First-principles data

Compound; Space group; System; Theory; Remark; Result; experiment
TaW3S7Te; P1; iodine substitutional on sulfur (site 3 of 7), 1/14 substitution; r²SCAN+D3(BJ); -; "lattice parameter a 3.270 Å; b lattice parameter 5.646 Å; lattice parameter c 13.26 Å; mean distance between the dopant and its 3 nearest neighbours 2.762 Å; volumetric strain based on volume per atom 3.201 %"; -
L21 Co2FeSi; -; tin substitutional on iron, doped with 25% tin; GGA-PBEsol; -; "lattice parameter a 5.639 Å; mean distance between the dopant and its 8 nearest neighbours 2.518 Å; volumetric strain based on volume per atom 4.878 %"; -
Hf4Bi2SbP; P-3m1; gallium substitutional on antimony, 1/4 substitution; r²SCAN; -; "lattice parameter a 3.942 Å; lattice parameter c 13.54 Å; mean distance between the dopant and its 6 nearest neighbours 2.661 Å; volumetric strain based on volume per atom -1.147 %"; -
Sn2Si5C6Ge; R3m; boron substitutional on carbon (site 4 of 6), 1/18 substitution; r²SCAN; -; "lattice parameter a 3.315 Å; lattice parameter c 58.63 Å; mean distance between the dopant and its 4 nearest neighbours 2.071 Å; volumetric strain based on volume per atom 1.093 %"; -
Ga7P2As5; Cm; -; r²SCAN; -; "lattice parameter a 17.26 Å; b lattice parameter 3.965 Å; lattice parameter c 9.702 Å"; -
Ni3C; R-3c; -; r²SCAN; -; "lattice parameter a 4.550 Å; lattice parameter c 12.83 Å"; a = 4.553, c = 12.92 Å (rhombohedral, hexagonal axes)
MnSeO4; Pnma; -; HSE; not the ground state; "lattice parameter a 9.266 Å; b lattice parameter 7.074 Å; lattice parameter c 5.038 Å"; a = 9.219, b = 7.027, c = 4.96 Å (diffraction, on the paper's own axes)
SnSi6; R3m; Ga substituting for Si (site 7 of 12), 8.33% Ga; r²SCAN; -; "lattice parameter a 3.952 Å; lattice parameter c 69.16 Å; mean distance between the dopant and its 4 nearest neighbours 2.439 Å; volumetric strain based on volume per atom 1.017 %"; -
RaAgPoF; P4/nmm; -; HSE; -; "lattice parameter a 4.722 Å; lattice parameter c 9.989 Å; ρ 8.378 g/cm^3; mean nearest-neighbour (NN) spacing 2.875 Å; minimum atomic pair distance r_min 2.770 Å"; -
MgCo2P2; Fmmm; -; GGA-PBEsol; -; "lattice parameter a 5.274 Å; b lattice parameter 5.278 Å; lattice parameter c 8.959 Å; ρ 5.436 g/cm^3; mean nearest-neighbour (NN) spacing 2.322 Å; average distance between P and its 5 nearest neighbours 2.189 Å"; -
MgCuO2; Cmme; -; r²SCAN; -; "lattice parameter a 6.026 Å; b lattice parameter 8.224 Å; lattice parameter c 3.023 Å"; -
PdCo3SiGe3; Cm; indium substitutional on palladium, 1/4 substitution; r²SCAN; -; "lattice parameter a 11.87 Å; b lattice parameter 3.546 Å; lattice parameter c 5.601 Å; average distance from the impurity site to its closest neighbour 2.483 Å; volumetric strain based on volume per atom 2.739 %"; -
W8Cr; I4/mmm; -; r²SCAN; -; "lattice parameter a 9.409 Å; lattice parameter c 3.145 Å; ρ 18.16 g/cm^3; mean nearest-neighbour (NN) spacing 2.696 Å; minimum atomic pair distance r_min 2.686 Å"; -
Au7AgIn6Sn2; Pmm2; -; r²SCAN; -; "lattice parameter a 3.756 Å; b lattice parameter 8.563 Å; lattice parameter c 10.60 Å"; -
LaY2In9; P4/mmm; Pb substituting for In (site 3 of 4), 1 in 18; r²SCAN; -; "lattice parameter a 4.671 Å; lattice parameter c 14.11 Å; mean distance between the dopant and its 12 nearest neighbours 3.321 Å; volumetric strain based on volume per atom 1.111 %"; -
beta-Mn-type Mo3Al2C; -; indium substitutional on aluminum, 1/8 substitution; r²SCAN; -; "lattice parameter a 6.890 Å; mean distance between the dopant and its 12 nearest neighbours 2.883 Å; volumetric strain based on volume per atom 1.623 %"; -
RhGe4; P3121; indium substitutional on germanium (site 1 of 3), 1/24 substitution; r²SCAN; -; "lattice parameter a 6.219 Å; lattice parameter c 7.880 Å; mean distance between the dopant and its 9 nearest neighbours 2.854 Å; volumetric strain based on volume per atom 0.934 %"; -
Hf2ZnC; R-3m; -; r²SCAN; -; "lattice parameter a 3.262 Å; lattice parameter c 20.83 Å; ρ 11.27 g/cm^3; mean nearest-neighbour (NN) spacing 2.427 Å; minimum atomic pair distance r_min 2.269 Å"; -
Y2GaTe; Cmcm; -; r²SCAN; -; "lattice parameter a 4.367 Å; b lattice parameter 23.29 Å; lattice parameter c 4.172 Å; ρ 5.872 g/cm^3; mean nearest-neighbour (NN) spacing 2.969 Å; minimum atomic pair distance r_min 2.715 Å"; -
V4Cr3Ir; P4/mmm; zirconium substitutional on vanadium, 1/16 substitution; r²SCAN; -; "lattice parameter a 4.166 Å; lattice parameter c 5.901 Å; mean distance between the dopant and its 14 nearest neighbours 2.785 Å; volumetric strain based on volume per atom 2.107 %"; -
Y2Sc2GaN5; R3m; P substituting for N (next to 3 Ga and 3 Y), 1 in 15; r²SCAN; -; "lattice parameter a 3.356 Å; lattice parameter c 40.26 Å; mean distance between the dopant and its 6 nearest neighbours 2.614 Å; volumetric strain based on volume per atom 5.856 %"; -
Ti2TaNbC4; Pmmm; -; r²SCAN; -; "lattice parameter a 3.118 Å; b lattice parameter 4.399 Å; lattice parameter c 6.237 Å"; -
V2Pd; P4/nmm; -; GGA-PBEsol; -; "lattice parameter a 2.952 Å; lattice parameter c 9.299 Å; ρ 8.534 g/cm^3; mean nearest-neighbour (NN) spacing 2.551 Å; average distance between V and its 8 nearest neighbours 2.553 Å"; -
Rb2VMnF6; Fm-3m; zirconium substitutional on vanadium, 1/4 substitution; r²SCAN; -; "lattice parameter a 8.476 Å; volumetric strain based on volume per atom 2.720 %"; -